DFT results

Crystal	Symmetry	System	Functional	Remark	Result	measured
PtSe4Ta	C2/m	under 4 GPa	LDA (VWN)	-	DOS near EF (about ±0.2 eV) 0.573 states/eV per atom	-
AgMgZn2	Fm-3m	under 4 GPa	PBEsol	-	a-axis length 6.227 Å; crystallographic density Dx 7.235 g cm⁻³; average nearest-neighbor distance ⟨dNN⟩ 2.696 Å; min. Zn–1NN distance 2.696 Å; distance from zinc to the furthest atom in its first coordination sphere 2.696 Å; volumetric change -4.294 %	-
cubic InN	-	+1% uniaxial strain parallel to [111]	LDA	without LO-TO splitting	highest Γ-point phonon frequency 465 cm-1	InN (F-43m): highest zone-centre phonon = 457 cm⁻¹ (film, Raman scattering)
C5MoNb2Ta2	Imm2	-	PET-OMat-S (machine-learned potential)	-	bulk modulus B0 301 GPa	-
Al3PAsSb	Cm	-	PBE	-	lowest optical-branch frequency at the BZ center (negative for an imaginary mode) 79.26 cm-1	-
Ga5AlP6	Cm	+0.75% shear strain between [001] and [010]	PBE	doubtful	conduction-band effective mass 0.16 m_0	-
eitelite C2MgNa2O6	-	-	PBEsol	without LO-TO splitting	highest Γ-point phonon frequency 1438 cm-1	-
SeTeZr	R3m	-	PBE+D3(BJ)	-	average band velocity magnitude at EF 2.204 10⁵ m/s	-